Computed values

Q: What does PBEsol, at 300 K with vibrations give for O3SrZn2 (Cmc21)?
A: The mean atomic volume at T = 300 K from the PBEsol functional with lattice vibrations is 14.15 Å³/atom.

Q: What does PBEsol, at 300 K with vibrations give for monoclinic lanthanum niobate?
A: The mean atomic volume at T = 300 K from the PBEsol functional with lattice vibrations is 13.77 Å³/atom.
Experiment gives it a volume of 13.95 Å³/atom (diffraction).

Task: estimate the PBEsol, at 300 K with vibrations result for N3Ti4 (Pm-3m).
Answer: mean atomic volume at T = 300 K from the PBEsol functional with lattice vibrations 10.59 Å³/atom